First-principles data

When FeSi-type SbZr is calculated with BLYP (remark: doubtful: it includes the strain energy of another functional's geometry), the formation energy from the elements is -0.44 eV/atom.
When trigonal CaGe2(11-20) in P-3m1 (18.3 Å thin film) is calculated with PET-OMAD-S (machine-learned potential), the E_surf is 0.72 J/m2.
When hexagonal AuLi2P in P63/mmc is calculated with LDA, the density of states within about 0.2 eV of the Fermi energy is 0.076 states/eV per atom.
When rhombohedral AlO3Sc(11-20) in R3c (7.7 Å thin film) is calculated with PBE, the calculated energy gap is 3.70 eV.
When the (111) surface of Fe in Fm-3m (11.8 Å film) is calculated with r2SCAN (remark: doubtful), the E_surf is 3.00 J/m2. When Fe (phase not stated) is measured, the mean surface energy is 2 J/m² (high temperature, creep of wires).
When a (110) film of Al2Cu (about 12 Å thick, with Pt for the outermost Al) is calculated with MS2, the density of states within about 0.2 eV of the Fermi energy is 0.309 states/eV per atom.
We ran r2SCAN on hcp Co(0001) (10.1 Å thin film) and found that its E_surf is 2.28 J/m2. In the lab, Co (β (HCP), P63/mmc) shows a mean surface energy of 2.1 J/m².
We ran r2SCAN on Cd_In in tetragonal AsGa2InSb2 in I-4m2 (1 of 5 replaced) (remark: doubtful) and found that its total magnetic moment per cell is 0.248 μB and its maximum local spin moment is 0.015 μB.
We ran r2SCAN on a neutral Ge-on-C antisite in Si4Ge3C in P-43m (32-atom cell) and found that its density of states within about 0.4 eV of the Fermi energy is 0.031 states/eV per atom.
When Cl_Te in trigonal Pb3S2Te in P-3m1 (1 of 4 replaced) is calculated with PBEsol (remark: doubtful: it includes the strain energy of another functional's geometry), the substitution energy E_sub is -0.64 eV.
When orthorhombic Sb3Sc2Y in Immm is calculated with PBE, the volume per atom is 27.0 Å³ per atom.
When monoclinic CdS4Te2Zn5 in Cm is calculated with PBEsol (remark: doubtful), the harmonic mean of the directional hole effective masses is 0.537 m_e.
We ran r2SCAN+D3(BJ) on Te substituting for Se (site 3 of 3) in W2SSe3 in P-6m2 (1 in 18) and found that its substitution energy E_sub is 0.97 eV.
When orthorhombic GeSi2(0 1 0) in Imma (hydrogen-terminated film, 5.8 Å thick) is calculated with PBEsol, the film thickness t between the outermost non-hydrogen atom centers is 3.909 Å and the shortest distance between non-H atoms is 2.350 Å.
When Sc2In2AlN5 in R3m is calculated with PBEsol, the static dielectric constant κ is 37.5.
When c-BN is calculated with PBEsol, the lattice parameter a is 3.607 Å, the theoretical density is 3.512 g/cm^3, the mean nearest-neighbour distance is 1.562 Å and the shortest interatomic contact is 1.562 Å. Measurements on it find a = 3.615 Å (zinc blende, high-pressure form) and a density of 3.49 g/cm³ (cubic (c-BN)).
When a sheet of WMoSe4 in Cc (1 layer) is calculated with HSE06@PBE, the calculated energy gap is 2.11 eV. As measured, Mo0.5W0.5Se2 (monolayer, P63/mmc) has an optical gap of 1.57 eV (monolayer, 300 K, photoluminescence).
When a two-dimensional structure of monoclinic ordered GeS0.5Se0.5 in P21/m (1L nanosheet) is calculated with rev-vdW-DF2 (remark: doubtful), the harmonic mean of the directional hole effective masses is 0.286 m_e.
When rhombohedral GeTe(11-20) (10.4 Å thin film) is calculated with r2SCAN, the EA is 4.17 eV. As measured, GeTe (R3m) has an electron affinity of 4.2 eV (2e+20 carriers per cm³, from Al-Al2O3-GeTe junction, tunnelling).
When a two-dimensional structure of monoclinic BiSb2ScTe6 in Cm (1L nanosheet) is calculated with LDA (remark: doubtful), the E_vac − E_VBM is 5.71 eV.
We ran PBEsol on orthorhombic O4SnTi in Pmn21 and found that its volume per atom is 11.3 Å³ per atom.
When hexagonal CoCu in P-6m2 is calculated with MEAM (force field), the second-order elastic constant C44 is 52.07 GPa.
When trigonal BaCd2Sb2(11-20) in P-3m1 (7.3 Å thin film) is calculated with PBE+D4, the E_vac − E_VBM is 3.76 eV.
When In2Ga4As3P3 in Cm is calculated with r2SCAN, the theoretical density is 4.922 g/cm^3, the mean nearest-neighbour distance is 2.424 Å, the lattice parameter a is 20.90 Å, the b-axis length is 4.028 Å, the lattice parameter c is 7.018 Å and the angle β between the conventional lattice vectors a and c is 109.3 degrees.